DFT results

Task: estimate the rev-vdW-DF2 result for WInOBr4 (space group C2/m) (-1.5% biaxial strain in the (100) plane).
Answer: electronic density of states near the Fermi level (within about 0.2 eV) 0.810 states/eV per atom, strain energy per atom 5.680 meV/atom and mean in-plane stress (negative in compression) -2.388 GPa

Task: estimate the r2SCAN+SOC result for TaPt3 (space group Fm-3m) (same cell size and shape as TaCu3).
Answer: electronic density of states near the Fermi level (within about 0.2 eV) 0.560 states/eV per atom and avg. Fermi velocity v_F 4.956 10⁵ m/s

Task: estimate the r2SCAN result for VHfS2Se2 (space group P-3m1).
Answer: electronic density of states near the Fermi level (within about 0.2 eV) 0.269 states/eV per atom, spin polarization near the Fermi level 83.27 % and largest atomic spin magnetic moment 1.372 Bohr magnetons

Task: estimate the LAK result for ZrTiSn2Se2 (space group P4mm) (under 3 GPa).
Answer: electronic density of states near the Fermi level (within about 0.2 eV) 0.343 states/eV per atom

Task: estimate the r2SCAN result for RhPtNiGa (space group F-43m) (+2.25% equibiaxial strain in (110), other strain components zero).
Answer: electronic density of states near the Fermi level (within about 0.2 eV) 0.799 states/eV per atom, avg. Fermi velocity v_F 2.194 10⁵ m/s, spin polarization near the Fermi level -77.52 %, largest atomic spin magnetic moment 1.001 Bohr magnetons, orbital magnetic moment μ_L of the most magnetic species 0.061 Bohr magnetons and strain energy per atom 13.12 meV/atom

Q: What does rev-vdW-DF2 give for SnTaMoS6 (space group P3m1) (under 1.5 GPa)?
A: The electronic density of states near the Fermi level (within about 0.2 eV) is 0.336 states/eV per atom.

Task: estimate the PBEsol result for PbSnZnSe3 (space group I4mm) (remark: doubtful: the average over energy may be far from the value at the Fermi level itself, and can even change the other way).
Answer: electronic density of states near the Fermi level (within about 0.2 eV) 0.140 states/eV per atom

Q: What does HSE06 give for TmMn2Ge2 (space group I4/mmm) (biaxially strained by +3% in the (110) plane)?
A: The electronic density of states near the Fermi level (within about 0.2 eV) is 0.228 states/eV per atom, the spin polarization near the Fermi level is -28.53 % and the largest atomic spin magnetic moment is 3.759 Bohr magnetons.
In experiments on unstrained TmMn2Ge2 (I4/mmm), the ordered moment is 6.63 μB (polycrystal, for Tm, 2 K, neutron powder diffraction).

Task: estimate the LDA result for Sb3Te4 (space group R-3m) (at 3 GPa).
Answer: electronic density of states near the Fermi level (within about 0.2 eV) 0.477 states/eV per atom

Task: estimate the PBEsol result for Co8NiAg (space group P3m1) (biaxially strained by +3% in the (11-20) plane) (remark: doubtful).
Answer: electronic density of states near the Fermi level (within about 0.2 eV) 0.850 states/eV per atom and spin polarization near the Fermi level -63.24 %

Q: What does r2SCAN+SOC give for Hf5Cd4Al (space group P4/mmm) (biaxially strained by +0.5% in the (001) plane)?
A: The electronic density of states near the Fermi level (within about 0.2 eV) is 0.841 states/eV per atom.

Q: What does LDA give for Ag3Cu3Sn2 (space group R3m) (at 4.5 GPa)?
A: The electronic density of states near the Fermi level (within about 0.2 eV) is 0.216 states/eV per atom.

Q: What does MS0 give for Cd2GeSiAs4 (space group I-42m) (same cell size and shape as Cd2SnSiAs4)?
A: The electronic density of states near the Fermi level (within about 0.2 eV) is 0.153 states/eV per atom.

Q: What does LAK give for CoCuBi3 (space group P63mc)?
A: The electronic density of states near the Fermi level (within about 0.2 eV) is 0.727 states/eV per atom.

Task: estimate the PBEsol result for NbGeO4 (space group I-4) (same cell size and shape as VGeO4).
Answer: electronic density of states near the Fermi level (within about 0.2 eV) 0.448 states/eV per atom, elastic constant C11 9.33 GPa, elastic constant C12 22.02 GPa, elastic constant C13 20.37 GPa, elastic constant C33 26.37 GPa and elastic constant C44 -2.14 GPa

Q: What does HSEsol give for Zr3Co2PdAl3 (space group P-62m)?
A: The electronic density of states near the Fermi level (within about 0.2 eV) is 0.289 states/eV per atom.